{"compound": "InMnO3", "space_group": "Pnma", "method": "r²SCAN+rVV10", "formation enthalpy [eV per atom]": -1.98}
{"compound": "defect chalcopyrite Ga2HgS4", "method": "r²SCAN+rVV10", "calculated minimum direct energy gap [eV]": 2.07, "expt.": "smallest direct gap 2.85 eV (single crystal, 300 K, approximate, onset of direct transitions, Schottky barrier photosensitivity spectrum)"}
{"compound": "SbF3", "space_group": "R3m", "method": "r²SCAN+D4", "magnetic moment per atom [μB/atom]": 0.00}
{"compound": "KMn2CrO6", "space_group": "Cmcm", "method": "r²SCAN+U", "volume per atom [Å^3/atom]": 13.9}
{"compound": "NaPd2Zn3", "space_group": "P6/mmm", "method": "r2SCAN", "mass density [g/cc]": 7.01, "energy relative to the most stable decomposition products [meV per atom]": 17, "cohesive energy Ec [eV per atom]": 2.69, "D(EF) [per eV per atom]": 0.22}
{"compound": "Pd2RbGe2", "space_group": "I4/mmm", "method": "r2SCAN", "magnetic moment per atom [μB/atom]": 0.00}
{"compound": "CoSiF6", "space_group": "R-3", "method": "r²SCAN+U", "remark": "the magnetic order is undecided", "magnetic moment per atom [μB/atom]": 0.00}
{"compound": "TlLuF6", "space_group": "R-3", "method": "r2SCAN", "calculated energy gap [eV]": 3.80}
{"compound": "Li3BN2", "space_group": "P4_2/mnm", "method": "r2SCAN", "volume per atom [Å^3/atom]": 9.3, "expt.": "volume 9.45 Å³/atom (diffraction)"}
{"compound": "MnCo2P", "space_group": "Fm-3m", "method": "r2SCAN", "largest site-resolved magnetic moment [μ_B]": 3.35, "volume magnetization μ0M [T]": 1.61, "magnitude of the spin polarisation P at the Fermi energy [%]": 100, "E(lowest non-FM order) − E(FM) [meV per magnetic atom]": 236}
{"compound": "Co5Li4O10", "space_group": "R-3m", "method": "r²SCAN+U", "volume per atom [Å^3/atom]": 8.3}
{"compound": "ScFeMnO4", "space_group": "Imma", "method": "HSE06", "calculated energy gap [eV]": 2.21}
{"compound": "Li8Sb2O9", "space_group": "P-1", "method": "r2SCAN", "formation enthalpy [eV per atom]": -1.96}
{"compound": "HfLa2C2", "space_group": "P-3m1", "method": "r²SCAN+rVV10", "formation enthalpy [eV per atom]": -0.47}
{"compound": "AuBeRbS2", "space_group": "Cccm", "method": "r2SCAN", "formation enthalpy [eV per atom]": -0.99}
{"compound": "MgAu2Ga", "space_group": "P63/mmc", "method": "PBE", "magnetic moment per atom [μB/atom]": 0.00}